compound, space group, system, method, result, expt.
TiSiC2, R3m, -, PET-OMat-S (machine-learned potential), Hill shear modulus 66.56 GPa; Young's modulus (Voigt–Reuss–Hill average) 176.9 GPa; C11 315.5 GPa; C12 99.16 GPa; C13 92.90 GPa; C33 347.7 GPa, -
ZrPtGe, F-43m, -1% uniaxial strain along [110], DFT-PBEsol, Hill shear modulus 65.14 GPa; Young's modulus (Voigt–Reuss–Hill average) 172.2 GPa; ΔE vs. the undeformed cell 1.104 meV per atom; stress along the uniaxial loading direction (positive for tension) -1.768 GPa; VRH Poisson's ratio 0.322, -
zincblende zinc sulfide, F-43m, -, DFT-PBEsol, Hill shear modulus 34.95 GPa; Young's modulus (Voigt–Reuss–Hill average) 91.37 GPa; C11 107.2 GPa; C12 64.94 GPa; C44 48.97 GPa, "shear modulus 31.5 GPa (sphalerite, 298 K), Young's modulus 74.5 GPa (Cleartran), C11 101 GPa (zincblende, single crystal, 298 K), C12 64.6 GPa (sphalerite, single crystal, 298 K), C44 43.6 GPa (sphalerite, single crystal, 298 K)"
CdZnO2, P3m1, -, PET-OMAD-S (machine-learned potential), Hill shear modulus 25.69 GPa; Young's modulus (Voigt–Reuss–Hill average) 71.76 GPa; C11 143.8 GPa; C12 94.13 GPa; C13 93.38 GPa; C33 206.8 GPa, -
TiW2, I4/mmm, -, PET-OMAD-S (machine-learned potential), Hill shear modulus 65.29 GPa; Young's modulus (Voigt–Reuss–Hill average) 177.3 GPa; C11 305.6 GPa; C12 168.1 GPa; C13 160.9 GPa; C33 277.6 GPa, -
AlBN2, R3m, -, PET-OMAD-S (machine-learned potential), Hill shear modulus 148.5 GPa; Young's modulus (Voigt–Reuss–Hill average) 371.6 GPa; C11 428.6 GPa; C12 169.0 GPa; C13 103.1 GPa; C33 649.8 GPa, -
TiCu, Pnma, -, PET-OMAD-S (machine-learned potential), Hill shear modulus 46.62 GPa; Young's modulus (Voigt–Reuss–Hill average) 124.9 GPa; VRH Poisson's ratio 0.340; longitudinal sound velocity vl (polycrystalline) 5.348 km/s; polycrystalline transverse sound velocity 2.636 km/s; Debye temperature from elastic constants 367.5 K, "Cu0.5Ti0.5 (alloy, amorphous): Debye temperature 326 K (calorimetric, melt-spun ribbon, from low-temperature T^3 term, pulse calorimetry); TiCu (amorphous): Young's modulus 98.6 GPa, Poisson's ratio 0.36 (293 K)"
antifluorite sodium sulfide, Fm-3m, +1% biaxial strain in the (001) plane, DFT-PBEsol, "Hill shear modulus 18.02 GPa; Young's modulus (Voigt–Reuss–Hill average) 44.52 GPa; ΔE vs. the undeformed cell 0.696 meV per atom; average in-plane normal stress (+ tensile, − compressive) 0.611 GPa; VRH Poisson's ratio 0.235", -
TaVC, P3m1, -, PET-OMat-S (machine-learned potential), Hill shear modulus 94.79 GPa; Young's modulus (Voigt–Reuss–Hill average) 248.8 GPa; C11 402.3 GPa; C12 122.8 GPa; C13 134.9 GPa; C33 397.5 GPa, -
BN (boron nitride), F-43m, at 8 GPa, DFT-PBEsol, Hill shear modulus 402.1 GPa; Young's modulus (Voigt–Reuss–Hill average) 911.6 GPa; C11 828.8 GPa; C12 207.6 GPa; C44 477.9 GPa, "BN (F-43m) at ambient pressure: C11 820 GPa, C12 190 GPa; BN (cubic, F-43m) at ambient pressure: Young's modulus 847 GPa, C44 480 GPa; BN (zincblende, F-43m) at ambient pressure: shear modulus 399 GPa (single crystal, Brillouin scattering)"
CuAu-ordered GaAlN2, P-4m2, -0.5% biaxial strain in the (001) plane, DFT-PBEsol, Hill shear modulus 111.3 GPa; Young's modulus (Voigt–Reuss–Hill average) 281.5 GPa; C11 389.5 GPa; C12 54.60 GPa; C13 155.8 GPa, -
wurtzite indium nitride, -, -, DFT-PBEsol, Hill shear modulus 53.99 GPa; Young's modulus (Voigt–Reuss–Hill average) 142.9 GPa; C11 214.3 GPa; C12 106.3 GPa; C13 88.15 GPa; C33 222.1 GPa, "C12 104 GPa (wurtzite, 300 K); InN (P63mc): C11 225 GPa (film, grazing-incidence inelastic x-ray scattering), C13 108 GPa (film, grazing-incidence inelastic x-ray scattering), C33 265 GPa (film, grazing-incidence inelastic x-ray scattering)"
CsCl-type CaPd, -, -, DFT-PBEsol, Hill shear modulus 21.16 GPa; Young's modulus (Voigt–Reuss–Hill average) 57.11 GPa; C11 79.79 GPa; C12 55.22 GPa; C44 30.44 GPa; VRH Poisson's ratio 0.350, -
C, Fd-3m, at 12 GPa, DFT-PBE, Hill shear modulus 545.1 GPa; Young's modulus (Voigt–Reuss–Hill average) 1184 GPa; C11 1113 GPa; C12 158.8 GPa; C44 595.8 GPa, "C (Fd-3m) at ambient pressure: shear modulus 535.1 GPa (single crystal, 0 K); C (cubic, Fd-3m) at ambient pressure: C12 125 GPa (single crystal); C (diamond, Fd-3m) at ambient pressure: Young's modulus 1000 GPa (type IIa), C11 1076 GPa (300 K), C44 577.6 GPa (single crystal, 13C isotope (99.2%))"
Ag2InAu, P4/mmm, -, SevenNet-0 (machine-learned potential), Hill shear modulus 9.74 GPa; Young's modulus (Voigt–Reuss–Hill average) 28.22 GPa; C11 106.8 GPa; C12 88.69 GPa; C13 80.82 GPa; C33 101.0 GPa, -
cubic Laves phase NaPt2, -, -, DFT-PBEsol, Hill shear modulus 77.04 GPa; Young's modulus (Voigt–Reuss–Hill average) 195.8 GPa; C11 219.7 GPa; C12 103.6 GPa; C44 93.16 GPa; VRH Poisson's ratio 0.271, -
ScInN2, R-3m, -, PET-OMat-S+D3(BJ) (machine-learned potential), Hill shear modulus 115.9 GPa; Young's modulus (Voigt–Reuss–Hill average) 288.5 GPa; C11 364.0 GPa; C12 109.1 GPa; C13 97.95 GPa; C33 354.6 GPa, -
rocksalt sodium fluoride, Fm-3m, -, PET-OMAD-S (machine-learned potential), Hill shear modulus 31.29 GPa; Young's modulus (Voigt–Reuss–Hill average) 76.53 GPa; C11 97.92 GPa; C12 20.11 GPa; C44 27.04 GPa; ω_max(Γ) of the simulation cell 275.3 1/cm, "shear modulus 30.7 GPa, Young's modulus 76 GPa, C11 97 GPa (cubic, single crystal, 298 K), C12 23.8 GPa, C44 28 GPa (300 K)"
K2HgO2, I4/mmm, -, DFT-PBEsol, Hill shear modulus 15.88 GPa; Young's modulus (Voigt–Reuss–Hill average) 41.05 GPa; C11 44.82 GPa; C12 18.54 GPa; C13 21.97 GPa, -
rocksalt strontium selenide, -, -, DFT-PBE, Hill shear modulus 27.15 GPa; Young's modulus (Voigt–Reuss–Hill average) 66.79 GPa; C11 93.14 GPa; C12 15.34 GPa; C44 21.26 GPa; ω_max(Γ) of the simulation cell 139.6 1/cm, -
K4ZnAsP, R3m, -, PET-OMAD-S (machine-learned potential), Hill shear modulus 7.33 GPa; Young's modulus (Voigt–Reuss–Hill average) 19.20 GPa; ω_max(Γ) of the simulation cell 395.4 1/cm; K4ZnP2–K4ZnAs2 mixing energy (R-3m endmembers as reference) 0.849 meV per atom; VRH Poisson's ratio 0.309; longitudinal sound velocity vl (polycrystalline) 3.423 km/s, -
Si4GeC3, P-43m, -, DFT-PBEsol, "Hill shear modulus 106.5 GPa; Young's modulus (Voigt–Reuss–Hill average) 261.9 GPa; ω_max(Γ) of the simulation cell 650.4 1/cm; SiC–SiGe mixing energy (F-43m endmembers as reference) 388.9 meV per atom; VRH Poisson's ratio 0.230; theoretical Vickers hardness (Hv, empirical model) 16.08 GPa", -
rocksalt barium telluride, Fm-3m, -, DFT-PBEsol, Hill shear modulus 17.79 GPa; Young's modulus (Voigt–Reuss–Hill average) 45.06 GPa; C11 78.54 GPa; C12 8.98 GPa; C44 10.96 GPa; ω_max(Γ) of the simulation cell 103.1 1/cm, -
B4 zinc oxide, -, -1% biaxial strain in the (0001) plane, DFT-PBEsol, Hill shear modulus 38.59 GPa; Young's modulus (Voigt–Reuss–Hill average) 106.8 GPa; C11 204.7 GPa; C12 130.9 GPa; C13 118.1 GPa, "unstrained ZnO (P63mc): Young's modulus 116 GPa (ceramic, 298 K, 1.8% porosity), C13 106.1 GPa (300 K); unstrained ZnO (wurtzite, P63mc): C11 207 GPa (298 K), C12 117.7 GPa (298 K); unstrained ZnO (zincite, P63mc): shear modulus 44.2 GPa (polycrystal, 298 K, 99% dense, ultrasonic interferometry)"
RuTe2 (ruthenium ditelluride), Pa-3, -, DFT-PBEsol, Hill shear modulus 84.51 GPa; Young's modulus (Voigt–Reuss–Hill average) 208.7 GPa; C11 275.9 GPa; C12 58.54 GPa; C44 71.37 GPa; VRH Poisson's ratio 0.234, -
alpha-magnesium bismuthide, P-3m1, -, PET-OMAD-S (machine-learned potential), Hill shear modulus 16.24 GPa; Young's modulus (Voigt–Reuss–Hill average) 42.76 GPa; C11 63.47 GPa; C12 33.36 GPa; C13 23.50 GPa; C33 62.36 GPa, "shear modulus 13.4 GPa (resonant ultrasound spectroscopy), Young's modulus 36 GPa (by resonant ultrasound spectroscopy)"
rocksalt rubidium iodide, Fm-3m, -, DFT-PBE, Hill shear modulus 4.84 GPa; Young's modulus (Voigt–Reuss–Hill average) 12.40 GPa; C11 21.81 GPa; C12 3.20 GPa; C44 3.03 GPa, "shear modulus 5 GPa, Young's modulus 13.04 GPa (NaCl structure, polycrystal, 298 K, Voigt-Reuss-Hill average of single-crystal constants, from single-crystal elastic constants), C11 25.85 GPa (rock salt, single crystal), C12 3.75 GPa (rock salt, single crystal), C44 2.8 GPa (295 K)"
CsCl-type BeNi, -, -, DFT-PBEsol, Hill shear modulus 100.0 GPa; Young's modulus (Voigt–Reuss–Hill average) 256.7 GPa; C11 270.6 GPa; C12 160.7 GPa; C44 149.3 GPa; VRH Poisson's ratio 0.283, Young's modulus 186 GPa
AlB2N3, I-4m2, -, PET-MAD-S 1.6 (machine-learned potential), Hill shear modulus 230.1 GPa; Young's modulus (Voigt–Reuss–Hill average) 548.7 GPa; C11 670.8 GPa; C12 36.77 GPa; C13 164.1 GPa; C33 606.8 GPa, -
B1 rubidium fluoride, -, at 2 GPa, DFT-PBEsol, Hill shear modulus 15.87 GPa; Young's modulus (Voigt–Reuss–Hill average) 41.94 GPa; C11 82.78 GPa; C12 17.18 GPa; C44 9.31 GPa, "RbF (Fm-3m) at ambient pressure: C12 13.95 GPa (300 K), C44 9.25 GPa (300 K); RbF (NaCl structure, Fm-3m) at ambient pressure: Young's modulus 33.35 GPa (polycrystal, 298 K, Voigt-Reuss-Hill average of single-crystal constants, from single-crystal elastic constants); RbF (rock salt, Fm-3m) at ambient pressure: shear modulus 12.84 GPa (295 K, Hill average of single-crystal constants, ultrasonic pulse), C11 57 GPa (single crystal)"
Hg4TeSe3, P-43m, -, DFT-PBE, Hill shear modulus 13.01 GPa; Young's modulus (Voigt–Reuss–Hill average) 35.22 GPa; ω_max(Γ) of the simulation cell 147.9 1/cm; HgTe–HgSe mixing energy (F-43m endmembers as reference) 8.235 meV per atom; VRH Poisson's ratio 0.354; longitudinal sound velocity vl (polycrystalline) 2.767 km/s, -
Al4Sb3As, R3m, -, PET-MAD-S 1.6 (machine-learned potential), Hill shear modulus 29.85 GPa; Young's modulus (Voigt–Reuss–Hill average) 75.70 GPa; C11 97.98 GPa; C12 34.78 GPa; C13 28.08 GPa; C33 111.7 GPa, -